Computed values

Calculations on monoclinic CoIrSi2 [P2_1] (biaxial ε∥ = +1%, (001) plane) with DFT-PBEsol yield a volume of 12 Å³/atom. With DFT-PBEsol, we obtain for tetragonal Hf2IPSi2 [P4mm] a volume of 19 Å³/atom. With DFT-PBE, we obtain for tetragonal CaClNiP [I-4m2] a volume of 20 Å³/atom. With vdW-DF-cx, we obtain for B2 RuTa [Pm-3m] a volume of 16 Å³/atom. As measured, it has a volume of 16.19 Å³/atom (diffraction). With DFT-PBEsol, we obtain for monoclinic Al5Zn3 [P2/m] a volume of 16 Å³/atom. Calculations on tetragonal AsGa2N2Sb [I-4m2] with PBE+D3(BJ) yield a volume of 18 Å³/atom. Calculations on tetragonal GeO8Ti2Zr [I-4m2] with SevenNet-0 (machine-learned potential) yield a volume of 12 Å³/atom. Calculations on orthorhombic IrO4Ti [Cmmm] (+2% strain applied along the [001] axis) with DFT-PBEsol yield a volume of 11 Å³/atom. Calculations on orthorhombic BiFeI [Pmn2_1] with DFT-PBEsol yield a volume of 24 Å³/atom. With rev-vdW-DF2, we obtain for hexagonal B2InN3 [P6_3/mcm] a volume of 12 Å³/atom. With DFT-PBEsol, we obtain for orthorhombic As2In7P5 [Imm2] (Imm2 ordering, 48% unlike pairs) a volume of 26 Å³/atom. Calculations on cubic GaMo4S8 [F-43m] with MACE-MPA-0 (machine-learned potential) yield a volume of 18 Å³/atom. In the lab, GaMo4S8 (F-43m) shows a volume of 17.77 Å³/atom (diffraction). Calculations on orthorhombic SSe2Sn3 [Immm] with LAK yield a volume of 29 Å³/atom. Calculations on tetragonal CoFeLa2Si2 [P-4m2] with PET-OMat-S (machine-learned potential) yield a volume of 20 Å³/atom. Calculations on tetragonal CGeSn2 [P-4m2] (under 3 GPa) with PET-OMAD-S (machine-learned potential) yield a volume of 21 Å³/atom. Calculations on TiNbMo2 [Imm2] with DFT-PBE yield a volume of 16 Å³/atom. Calculations on tetragonal MoN3W2 [I4/mmm] (under 4 GPa) with DFT-PBE yield a volume of 10 Å³/atom. Calculations on rhombohedral N3TaW2 [R32] (biaxial ε∥ = +2%, (0001) plane) with DFT (r2SCAN) yield a volume of 11 Å³/atom. Calculations on orthorhombic B2CoFe3 [Fmm2] (biaxial ε∥ = +0.8%, (010) plane) with PET-OMat-S (machine-learned potential) yield a volume of 9 Å³/atom. Calculations on chalcopyrite AgInSe2 with PET-MAD-S 1.6 (machine-learned potential) yield a volume of 28 Å³/atom. Measurements on it find a volume of 27.27 Å³/atom (diffraction). Calculations on orthorhombic AlAs2B [Pmn2_1] with DFT-PBEsol yield a volume of 18 Å³/atom. Calculations on monoclinic CoGeNiSi [P2_1] (biaxial ε∥ = -0.5%, (100) plane) with DFT-PBE yield a volume of 12 Å³/atom. With EAM (force field), we obtain for ZrW [Cmmm] a volume of 19 Å³/atom. With DFT (LDA), we obtain for tetragonal GePt2SiTi2 [P-4m2] a volume of 17 Å³/atom. Calculations on chalcopyrite AgGaTe2 with DFT-PBEsol yield a volume of 30 Å³/atom. When it is measured, the volume is 29.51 Å³/atom (diffraction). With PET-OMAD-S (machine-learned potential), we obtain for Hf6CN5 [C2/m] a volume of 12 Å³/atom. Calculations on trigonal Al3CuNi [P3m1] with SevenNet-0 (machine-learned potential) yield a volume of 14 Å³/atom. With DFT-PBE, we obtain for tetragonal MgO2Zn [P-4m2] a volume of 12 Å³/atom. With DFT-PBE, we obtain for orthorhombic HfN4W3 [Cmmm] a volume of 11 Å³/atom. Calculations on tetragonal Ga2GeTe4 [I-4m2] with DFT (r2SCAN) yield a volume of 27 Å³/atom. Calculations on tetragonal Ba2O9SrTi3 [P4mm] (biaxial ε∥ = -1.5%, (100) plane) with MACE-MPA-0 (machine-learned potential) yield a volume of 13 Å³/atom. Calculations on orthorhombic B3GaP4 [Amm2] (Imm2-type ordering) with DFT-PBEsol yield a volume of 14 Å³/atom.